compound & symmetry & case & experiment & functional & remark & result \\
\hline
LaHgPO & P4/nmm & - & - & LDA & - & V/N 19 A^3/atom \\
GaAl2P3 (gallium aluminum phosphide) & Immm & - & - & r2SCAN & - & average DOS within approximately ±0.2 eV of the Fermi level 0.395 states/eV per atom \\
V-Ir compound VIr3 & Pm-3m & - & - & BEEF-vdW & - & wavenumber of the lowest-lying optical phonon at the Brillouin zone centre (negative if imaginary) 115.9 cm-1 \\
Hf3Si2 (hafnium silicide) & P4/mbm & - & - & MACE-MPA-0 (machine-learned potential) & - & wavenumber of the lowest-lying optical phonon at the Brillouin zone centre (negative if imaginary) 79.25 cm-1 \\
LaCo2Si (lanthanum cobalt silicide) & R-3m & - & - & rSCAN & doubtful: it includes the strain energy of another functional's geometry & ΔE_f -0.4 eV atom⁻¹ \\
KBa2BiO5 (potassium barium bismuth oxide) & Immm & - & - & LDA & - & calculated E_g^dir 1.768 eV \\
Hg2Ge2P3Bi & C2 & - & - & r2SCAN & - & V/N 25 A^3/atom \\
Hf2CSn MAX phase & - & +2.25% shear strain between [1-100] and [0001] & - & PET-OMat-S (machine-learned potential) & without LO-TO splitting & highest-frequency Γ mode without LO–TO splitting 587 cm-1 \\
ordered Ba0.75Sr0.25C2 & C2 & +1.8% shear strain between [100] and [010] & - & DD-RSH-CAM+SOC & - & calculated E_g^dir 4.883 eV \\
PbC2N2S2 & C2/c & - & a = 9.661, b = 6.544, c = 8.253 Å (X-ray diffraction, on the paper's own axes), density = 3.82 g/cm³ (298 K) & r2SCAN & - & lattice parameter along the a axis 9.834 angstrom; unit cell dimension b 6.572 angstrom; lattice parameter c 8.217 angstrom; mass density 4.045 g/cm³; average nearest-neighbour interatomic distance 1.519 angstrom; angle β between the conventional lattice vectors a and c 90.57 degrees \\
LaTlSe2 (lanthanum thallium selenide) & R-3m & - & - & r²SCAN+SOC & - & direction-averaged hole mass m_h (harmonic mean) 0.325 m0 \\
Nb3Mo5 & Cmmm & - & - & r²SCAN+SOC & - & V/N 16 A^3/atom \\